Compound & Symmetry & Case & observed & Functional & Remark & Result \\
\hline
trigonal ZrSSe & P-3m1, No. 164 & - & band gap 1.46 eV (single crystal, n-type, approximate) & DFT-PBE & doubtful: the gap is so narrow that the bands may be crossed or inverted & calculated band gap 0.06 eV \\
monoclinic ordered Ta0.5Nb0.5Re & C2/m, No. 12 & - & - & PET-OMat-S (machine-learned potential) & - & frequency of the lowest Γ-point optical mode (negative values denote imaginary frequencies) 76.06 1/cm \\
ordered Sn0.5Ge0.5Bi2Te4 & - & sheet, uniaxial strain of +1.5% in the sheet plane, transverse to the shortest primitive vector & - & DFT-PBE & - & calculated minimum direct band gap 0.920 eV \\
monoclinic ordered Zr0.5Ti0.5O2 & Pc, No. 7 & [001]–[010] shear strain: +3.6% & unstrained Zr0.5Ti0.5O2 (alloy, Pbcn): band gap 3.65 eV (diffuse reflectance at room temperature) & DFT-PBEsol & - & calculated minimum direct band gap 2.934 eV \\
tetragonal Rb2CdF2Cl2 & P4/mmm, No. 123 & - & - & PBE0 & - & calculated band gap 5.53 eV \\
monoclinic ordered Ga0.5Al0.5NO4 & C2, No. 5 & -0.8% (001) biaxial strain & - & DFT-PBE & - & calculated band gap 4.22 eV \\
3C-aluminum nitride & - & - & AlN (P63mc): volume 10.43 Å³/atom (diffraction) & PW91 & - & cell volume per atom 10.7 A^3/atom \\
cubic cadmium indium sulfide & - & - & electron mass 0.19 m_e (single crystal, density-of-states mass from Seebeck and Hall measurements) & SCAN & - & conduction-band effective mass 0.14 m0 \\
orthorhombic Mg3PAs & Pmm2, No. 25 & +2% (001) biaxial strain & - & DFT-PBEsol & - & cell volume per atom 23.4 A^3/atom \\
cubic Cs2TlNiF6 & Fm-3m, No. 225 & - & - & DFT (LDA) & - & density of states N(E) averaged over approximately E_F ± 0.2 eV 0.228 states/eV per atom; spin polarization near the Fermi level 99.98 %; largest local spin magnetic moment μ_spin 0.883 μ_B \\
orthorhombic GaB7N8 & Imm2, No. 44 & - & - & r2SCAN+D3(BJ) & - & conduction-band effective mass 0.62 m0 \\
FeSi-type RuSi & P213 & - & band gap 0.26 eV (electrical transport) & PBE0@PBE & doubtful: the step to a band edge, which was taken from another method's bands, may not hold here & calculated minimum direct band gap 0.936 eV \\
titanium nitride (TiN) & - & - & - & DFT-PBE & - & density of states N(E) averaged over approximately E_F ± 0.2 eV 0.394 states/eV per atom; ⟨v_F⟩ 7.443 10⁵ m/s \\
soda niter (sodium nitrate) & - & -0.75% (0001) biaxial strain & unstrained NaNO3 (R-3c): volume 12.48 Å³/atom (293 K, diffraction) & SevenNet-l3i5+D3(BJ) (machine-learned potential) & - & cell volume per atom 12.4 A^3/atom \\
KHSO4 & P21/c & - & KHSO4 (Pbca): formation enthalpy -1160.6 kJ/mol (298.15 K) & LAK & doubtful: it includes the strain energy of another functional's geometry & enthalpy of formation -1.72 eV per atom \\
rhombohedral ordered Si0.5Ge0.5 & R-3m, No. 166 & under uniaxial strain of +2% in the [11-20] direction, other dimensions fixed & - & DFT-PBE & - & frequency of the lowest Γ-point optical mode (negative values denote imaginary frequencies) 76.58 1/cm \\
LiNi2Sn & Fm-3m & -1% biaxial strain in the (110) plane & unstrained LiNi2Sn (Fm-3m): volume 13.25 Å³/atom (diffraction) & DFT-r2SCAN & - & cell volume per atom 13.0 A^3/atom \\
trigonal CdZn2S2Se & P3m1, No. 156 & - & - & PBEsol+D3(BJ) & - & cell volume per atom 21.4 A^3/atom \\
rhombohedral GdTaP2Cl2 & R-3m, No. 166 & - & - & PET-OMat-S (machine-learned potential) & - & Hill shear modulus 13.61 GPa; Hill Young's modulus E_H 38.22 GPa; elastic stiffness c11 89.38 GPa; elastic stiffness c12 72.25 GPa; elastic stiffness c13 52.27 GPa; elastic stiffness c33 74.97 GPa \\
hexagonal Mg2ZnO3 & P-6m2, No. 187 & +1% (0001) biaxial strain & - & mBJ & - & conduction-band effective mass 0.44 m0 \\
orthorhombic Ni2CuSn & Pmm2, No. 25 & - & - & MACE-MPA-0 (machine-learned potential) & - & frequency of the lowest Γ-point optical mode (negative values denote imaginary frequencies) 90.73 1/cm \\
hexagonal hafnium nitride (HfN) & P6_3/mmc, No. 194 & starting from the NiAs-type structure & HfN (Fm-3m): density 13.8 g/cm³ & DFT-PBEsol & - & mass per unit volume 13.57 g/cc; mean NN distance 2.280 angstrom; cell parameter a 3.116 angstrom; c 5.602 angstrom; shortest interatomic distance involving Hf 2.280 angstrom \\
hexagonal ordered Hf0.5Zr0.5 & P-6m2, No. 187 & - & - & WC & - & density of states N(E) averaged over approximately E_F ± 0.2 eV 0.929 states/eV per atom \\
GeSi3O8 & Cmmm & +2.4% biaxial strain in the (001) plane & - & GLLB-SC & - & directionally averaged hole effective mass (harmonic mean) 1.970 m0 \\
Hf2VS4Se2 & - & sheet & - & DFT-PBE & - & E_vac − E_F 5.77 eV \\
hexagonal NbW3Se8 & P-6m2, No. 187 & +1% (0001) biaxial strain & - & GFN1-xTB (tight binding) & - & cell volume per atom 18.9 A^3/atom \\
orthorhombic BaSnTi2O6 & Imm2, No. 44 & - & - & DFT-PBEsol & - & frequency of the lowest Γ-point optical mode (negative values denote imaginary frequencies) 54.23 1/cm; average ε_∞ 6.699; static refractive index n(0) averaged over directions 2.588 \\
tetragonal ScSnSe2I & I-4m2, No. 119 & under uniaxial strain of +3% in the [001] direction, other dimensions fixed & - & DFT-PBE & doubtful & average ε_∞ 11.03; static refractive index n(0) averaged over directions 3.322 \\
monoclinic RbAlPBr & Cc, No. 9 & +1% (100) biaxial strain & - & PBE+D3(BJ) & - & directionally averaged hole effective mass (harmonic mean) 2.080 m0; E(ε) − E(0) 0.588 meV per atom; direction-averaged in-plane stress σ_ip (positive for tension) 0.323 GPa \\
NiCu2Ru & P4/mmm & - & - & WC & doubtful & ⟨v_F⟩ 2.217 10⁵ m/s \\
trigonal Li3Ag3I5Br & P3m1, No. 156 & - & - & SevenNet-l3i5 (machine-learned potential) & - & cell volume per atom 27.7 A^3/atom \\
tetragonal ordered Ge0.125Si0.875 & P-4m2, No. 115 & -2% (001) biaxial strain & - & GFN1-xTB (tight binding) & without LO-TO splitting & highest Γ-point phonon frequency 454 1/cm \\